First-principles data

| crystal | symmetry | system | method | remark | calculated band gap [eV] | measured |
|---|---|---|---|---|---|---|
| orthorhombic SrTiO3 | Amm2, No. 38 | - | GGA-PBEsol | - | 1.87 | SrTiO3 (perovskite, Pm-3m): band gap = 3.25 eV (indirect) |
| rhombohedral VOF | R-3, No. 148 | - | DFT-LDA | - | 0.00 | - |
| Cd5SeTe4 | I4/mmm | +2% uniaxial strain along [110] | DFT-LDA | - | 0.00 | unstrained Cd5SeTe4 (alloy, F-43m): band gap = 1.43 eV (photoluminescence) |
| TeO3 | R-3c | - | PBE0@PBE | - | 3.10 | band gap = 3.25 eV (VF3-type rhombohedral (phase I, beta-TeO3), powder) |
| orthorhombic MgMnTe2 | Pmn2_1, No. 31 | - | HSEsol | not the ground state | 2.28 | - |
| hexagonal WVS4 | P-6m2, No. 187 | (0001) biaxial strain, ε = -1% | SCAN | - | 0.00 | - |
| Cd4SeTe3 | I-42m | - | HSE06@PBE | - | 1.27 | - |
| h-BN | P6_3/mmc, No. 194 | (0001) biaxial strain, ε = -3% | GW (G₀W₀@PBE) | - | 5.44 | unstrained BN (hexagonal, P63/mmc): band gap = 6.0 eV (direct) |